Computed values

1. BaNb4O6 (Cmmm): HSE06 density of states within about 0.4 eV of the Fermi level 0.164 states/eV per atom
2. corundum-type In2S3, titanium substitutional on indium (Ti_In), site fraction 1/16: r2SCAN+rVV10 net spin moment of the cell 0.926 μB, largest spin moment on one atom 0.747 μB
3. Pt9InSn2 (P4/mmm), neutral Pt vacancy (site 3 of 4), 24-atom cell, from the pure elements: r2SCAN defect formation energy 1.08 eV
4. monoclinic Cu2 Hg1 S2 Sn1 Te2 (C2), neutral copper self-interstitial (Cu_i), 32 atoms per supercell, pure elements as reference: PBEsol defect formation energy 1.13 eV
5. trigonal Co3 Hf1 Zr2 (P-3m1): HSE06 (remark: doubtful) net moment 0.48 μB/atom
6. SrCa2MgAu4 (R-3m): HSE06 density of states within about 0.4 eV of the Fermi level 0.443 states/eV per atom
7. orthorhombic Si1 Ti1 (Cmmm): PBEsol volume 14.1 Å³/atom
8. MnFe11Pt4Pd2Ni2 (I4mm): r2SCAN volume 13.1 Å³/atom
9. hexagonal Cu3 Pt1 (P6_3/mmc): r2SCAN+SOC energy of formation -0.12 eV/atom; vs experiment: Cu3 Pt1 (Pm-3m): formation enthalpy -43.2 kJ/mol
10. tetragonal Ru2 Si2 Zr1 (I4/mmm): r2SCAN density of states within about 0.4 eV of the Fermi level 0.395 states/eV per atom
11. orthorhombic Ag2 Ir1 Zn8 (Immm), (010)-oriented surface, 10.1 Å thick film: OFR2 work function 4.36 eV
12. Ba2ZnAsSb (P21/m): LDA (remark: doubtful: it includes the strain energy of another functional's geometry) energy of formation -0.89 eV/atom
13. monoclinic Cl1 I1 P1 Sb1 Sr4 (P2/m): SCAN (remark: doubtful: it includes the strain energy of another functional's geometry) energy of mixing from Sr4PSbI2 and Sr4PSbCl2 in the P2/m structure 33.92 meV/atom
14. orthorhombic Bi4 Eu1 Mg2 Sr1 (Cmcm): r2SCAN net moment 0.86 μB/atom
15. full-Heusler TiMn2Ge (Fm-3m), (110) surface, 4.1 Å film: r2SCAN (remark: doubtful) theoretical band gap 0.00 eV
16. rhombohedral Ir3 Sn4 (R-3m), (10-11)-oriented surface, 10.7 Å thick film: HSE06 theoretical band gap 0.00 eV
17. monoclinic ordered Cd0.2Zn0.8S (Cm), neutral hydrogen at an interstitial site (H_i), supercell of 30 atoms: DD-RSH-CAM theoretical widest gap near the Fermi level 2.549 eV, theoretical gap between filled and empty levels 0.635 eV, net spin moment of the cell 1 μB, largest spin moment on one atom 0.177 μB; vs experiment: Cd0.2Zn0.8S (alloy, F-43m): band gap 3.25 eV (film, 190 nm, optical absorption)
18. monoclinic Mo3 Ti4 (C2/m), (110)-oriented surface, 8.0 Å thick film: r2SCAN+SOC work function 3.45 eV
19. tetragonal Ir1 Pd3 Sc4 (P4/mmm), lithium substitutional on palladium (Li_Pd) (14-fold site), site fraction 1/12: PBEsol density of states within about 0.4 eV of the Fermi level 0.685 states/eV per atom
20. VCo6Ge (P4/mmm), neutral Co-on-V antisite, 32-atom cell, from the pure elements: r2SCAN (remark: doubtful) defect formation energy 0.22 eV
21. trigonal Cl6 In1 Rb1 Sn1 (P312), (11-20)-oriented surface, 7.0 Å thick film: HSE06 ionization energy 7.45 eV
22. Ca2VIr3 (P63/mmc), (10-10) surface, 9.5 Å film: r2SCAN mean distance to the nearest neighbour 2.659 Å, distance between the film's outermost nuclei 8.371 Å, shortest distance between two atoms 2.482 Å
23. trigonal Ba3 In1 O9 Sb2 (P-3m1), neutral antimony vacancy (V_Sb), supercell of 45 atoms: HSE06 density of states within about 0.4 eV of the Fermi level 0.353 states/eV per atom
24. cotunnite HfO2, rhenium substitutional on hafnium (Re_Hf), site fraction 1/8: r2SCAN+D3(BJ)-ATM substitution energy 8.42 eV